Simulation summary

crystal  symmetry  experiment  method  result
berlinite (aluminium orthophosphate)  P3$_2$21  electronic permittivity 2.35 (along c, optical value quoted from Weber's handbook), refractive index 1.529 (berlinite, hexagonal, at 589 nm)  DFT-PBEsol  softest optical mode frequency at q = 0 (negative if unstable) 43.70 cm-1; average ε$_∞$ 2.408; mean long-wavelength refractive index 1.552; signed birefringence (n$_ε$ − n$_ω$) 0.010
monoclinic CSi$_3$O$_8$  C2  -  DFT-PBE  electron effective mass 0.92 mₑ
trigonal NbSi$_7$C$_8$  P3m1  -  DFT (LDA)  density 3.757 g cm⁻³; average nearest-neighbor distance ⟨d$_{NN}$⟩ 1.893 Å; a 3.091 Å; c lattice constant 20.59 Å; mean distance between the niobium site and the 4 closest atoms 2.054 Å
orthorhombic Pb$_3$C$_2$Ge  Cmc2$_1$  -  DFT-PBEsol  density 9.122 g cm⁻³; average nearest-neighbor distance ⟨d$_{NN}$⟩ 2.366 Å; a 3.647 Å; cell length b 23.99 Å; c lattice constant 5.978 Å; mean distance between the Pb site and its first-shell neighbors 2.279 Å